Simulation summary

We ran DFT (r2SCAN) on IrTi₃O (Cmcm) and found that its bulk modulus is 207 GPa.
When AlGaCdS₄ (I4̄) is calculated with a model fitted to full electron-phonon transport (PBEsol, on bands fitted to HSE06's), the best power factor with electrons, as a mean over directions, by a model fitted to full matrix elements is 3.8 μW/(cm K²).
When NbLuC₂ (R3̄m) is calculated with the Boltzmann equation for a metal (on r2SCAN's electron-phonon coupling, with PBEsol's spin-orbit correction), the mean free path of electrons at 300 K in r2SCAN, with any correction for spin-orbit coupling is 10.1 nm, the phonon-limited resistivity at 300 K in r2SCAN, with any correction for spin-orbit coupling is 36.56 μΩ cm, the resistivity at 300 K of a square wire 8 nm wide in r2SCAN, with any correction for spin-orbit coupling is 72.0 μΩ cm, the Drude lifetime of the electrons at 300 K in r2SCAN, with any correction for spin-orbit coupling is 14.5 fs, the ratio of the highest to the lowest resistivity by direction in r2SCAN, with any correction for spin-orbit coupling is 1.25 and the phonon-limited resistivity at 300 K along the best direction in r2SCAN, with any correction for spin-orbit coupling is 31.71 μΩ cm.
We ran r2SCAN with independent particles and HSE06's gap on TaSr₂KO₅ (Immm) and found that its Abbe number is 33.6.
We ran DFT (r2SCAN) on the (103) surface of Hf2NbAl (P4/mmm) and found that its work function is 4.2 eV.
When orthorhombic antiperovskite Ba₃SiO is calculated with DFT (r2SCAN), the lattice thermal conductivity in its best direction at 300 K by the Boltzmann equation in r2SCAN is 1.44 W/(m K).
We ran DFT (PBEsol) on the (110) surface of Bi₃Ba₆O (Cmc2₁) and found that its surface energy is 0.4 J/m².
We ran r2SCAN+U on TiLiF₅ (C2/c) and found that its formation energy is -3.5 eV per atom.
We ran Boltzmann equation in the hybrid HSE06 on chalcopyrite zinc tin phosphide (I4̄2d) and found that its share of the lattice thermal conductivity that is tunnelling between modes at 300 K by the Boltzmann equation in HSE06 is 1.00 %, its ratio of the best direction's lattice thermal conductivity to the worst's at 300 K by the Boltzmann equation in HSE06 is 1.05, its lattice thermal conductivity in its worst direction at 300 K by the Boltzmann equation in HSE06 is 37.13 W/(m K), its mean width of the phonons, as a share of their frequency, at 300 K by the Boltzmann equation in HSE06 is 0.40 % and its mean lattice thermal conductivity in HSE06 at 300 K is 37.8 W/(m K). In the lab, it shows a thermal conductivity of 4.2 W/(m K) (polycrystal, 300 K, flash thermal diffusivity).
We ran DFT (r2SCAN) on Pb₂TeO₅ (C2/c) and found that its bulk modulus is 80 GPa.
When SnHgK₂Se₄ (I4̄2m) is calculated with strained cells' levels (r2SCAN, without spin-orbit coupling), the electrons' deformation potential is 1.6 eV.
We ran DFT (r2SCAN) on K3GaTe3 (P21/c) and found that its density is 3.45 g/cm³, its energy above competing phases is -17 meV/atom and its cohesive energy is 2.80 eV/atom.
We ran Boltzmann equation in r2SCAN on Cu2ZnSiTe4 (I-4) (temperature: 300) and found that its mean lattice thermal conductivity at 300 K by the Boltzmann equation in r2SCAN is 7.86 W/(m K), its lattice thermal conductivity in its worst direction at 300 K by the Boltzmann equation in r2SCAN is 7.81 W/(m K), its ratio of the best direction's lattice thermal conductivity to the worst's at 300 K by the Boltzmann equation in r2SCAN is 1.01, its mean width of the phonons, as a share of their frequency, in r2SCAN at 300 K is 1.2 % and its share of the lattice thermal conductivity that is tunnelling between modes at 300 K by the Boltzmann equation in r2SCAN is 1.03 %.
We ran r2SCAN+rVV10 on Bi₃Sc₄Te (Cmmm) and found that its shear modulus is 40 GPa and its Young's modulus is 99 GPa.
We ran r2SCAN+DMFT at 600 K with a fixed double counting on GaCo₃Gd₃ (Cmcm) and found that its resistivity's change with a tenth of the assumed scattering rate is 63 %.
We ran hybrid DFT (HSE06) on potassium metaantimonate (R3̄) and found that its theoretical least direct gap is 4.56 eV and its theoretical band gap with spin-orbit coupling is 4.38 eV.